Calculated properties

At the rev-vdW-DF2 level, lithium gallium sulfide (space group I-42d) shows a V/N of 20 Å3/atom. Experimentally, LiGaS2 (Pna21) has a volume of 20.01 Å³/atom (diffraction).
According to HSE06, dizirconium silicide (space group I4/mcm) has a lowest zone-centre optic mode frequency (negative when imaginary) of 151.4 cm-1.